Calculated properties

Cs4PtO4 (space group #12), -3% biaxial strain in the (001) plane / r2SCAN / cell volume per atom 23.4 A^3/atom
YNiMn (space group Pmma) / PET-OMat-S (machine-learned potential) / cell volume per atom 17.5 A^3/atom
C6H10S2 (space group #14), +1.5% biaxial strain in the (001) plane, other dimensions held / HISS / CBM effective mass 0.85 m₀
Fe8Cd (space group I4/mmm) / r2SCAN / theoretical bandgap 0.00 eV
V2Sn3SSe9 (space group #156) / rev-vdW-DF2 / magnetization M 0.15 μ_B/atom
Pd5Si (space group #189) / PET-OMat-S (machine-learned potential) (remark: without LO-TO splitting) / highest optical phonon frequency at Γ 220 cm-1
Ti3Sn (space group #221), +0.8% biaxial strain in the (001) plane / r2SCAN / ⟨v_F⟩ 1.861 10⁵ m/s / E(ε) − E(0) 0.746 meV per atom / mean biaxial stress (tension positive) 0.701 GPa
GeC (space group P63/mmc), -3.6% uniaxial strain along [0001] / vdW-DF2 / lowest Γ-point phonon frequency excluding acoustic modes (imaginary reported as negative) 39.34 cm-1
CO2 (space group #136), at 1.5 GPa / PET-OMat-S+D3(BJ) (machine-learned potential) / cell volume per atom 13.4 A^3/atom [expt.: CO2 (Pa-3) at ambient pressure: volume = 14.82 Å³/atom (150 K, diffraction)]
CaBiSeS (space group #160) / HSE12s / theoretical bandgap 0.00 eV
Mn2AgAl3 (space group P4/mmm), -4.5% uniaxial strain along [001], other dimensions held / r2SCAN / magnetization M 0.93 μ_B/atom
Nb2O5 (space group #2), at 16 GPa / GW (G0W0@HSE06) / theoretical bandgap 3.72 eV [expt.: Nb2O5 (phase not stated): band gap = 3.4 eV (n-type)]